DFT results

tetragonal ordered PbMo0.5W0.5O4 (I-4, #82)
functional: DFT-PBEsol
unit-cell edge length a: 5.440 Å
lattice constant c: 11.93 Å

zinc blende boron phosphide (F-43m, #216)
functional: DFT (LDA)
unit-cell edge length a: 4.487 Å
density: 3.072 g/cm³
average nearest-neighbour interatomic distance: 1.943 Å
minimum nearest-neighbour distance: 1.943 Å
experiment: a = 4.54 Å (zinc blende, single crystal, 300 K, single-crystal XRD), density 2.9 g/cm³